DFT results

formula; symmetry; system; functional; remark; result; measured
HfNiGe; F-43m; -; r2SCAN; -; formation enthalpy -0.81 eV atom⁻¹; -
MgSb2O6; P42/mnm; -; r2SCAN; -; calculated minimum direct band gap 2.029 eV; optical gap 4.3 eV (powder, optical)
Li3Cu5O4; C2; -; MACE-MPA-0 (machine-learned potential); -; bulk modulus B 81 GPa; -
CoAgCu; Imm2; at 1.5 GPa; PBEsol; -; "distance from silver to the furthest atom in its first coordination sphere 2.650 Å; volumetric change -0.950 %"; -
Cd2PbGeO6; R3; -; PET-OMat-S (machine-learned potential); without LO-TO splitting; ω_max(Γ) 595 cm-1; -
La4LiGaO8; C2/m; -; PBEsol; doubtful; harmonic average of the effective mass of holes over crystal directions 0.971 m₀; -
Ta4NiC3; P63/mmc; -; PBE; -; largest atomic spin magnetic moment 0.000 Bohr magnetons; -
ilmenite magnesium titanate; -; -; PET-OMAD-S (machine-learned potential); -; volume 10.2 Å³ per atom; volume 10.25 Å³/atom (diffraction)
VMo3Te2S6; Pm; uniaxial [100] strain of +0.8%; rev-vdW-DF2; -; average DOS within approximately ±0.4 eV of the Fermi level 0.404 states/eV per atom; -
SnBeSe2; R-3m; -; PBEsol; -; volume 19.9 Å³ per atom; -
ZrAl; P4/mmm; +0.8% uniaxial strain along [001]; EAM (force field); -; "elastic strain energy 0.098 meV atom⁻¹; axial stress under uniaxial loading (tensile positive) 0.193 GPa"; -
Ba2CuWO6; Fm-3m; -; PET-OMat-S (machine-learned potential); -; volume 13.9 Å³ per atom; Ba2CuWO6 (I4/m): volume 13.37 Å³/atom (diffraction)
VTeF2; P4/mmm; -; WC; not the ground state; "average DOS within approximately ±0.2 eV of the Fermi level 0.868 states/eV per atom; Fermi velocity averaged over the Fermi surface 2.631 10⁵ m/s; near-E_F spin polarization 76.29 %; largest atomic spin magnetic moment 1.559 Bohr magnetons"; -
Ga2AlAs3; P3m1; (0001) biaxial strain, ε = -1.5%; PBEsol; -; CBM effective mass 0.06 m₀; -
CrMnSi2; P21; +3% uniaxial strain along [010]; SevenNet-l3i5 (machine-learned potential); -; "elastic strain energy 6.295 meV atom⁻¹; axial stress under uniaxial loading (tensile positive) 5.615 GPa"; -
Ge2Sc2Se5; P-3m1; -; rev-vdW-DF2; -; volume 23.5 Å³ per atom; -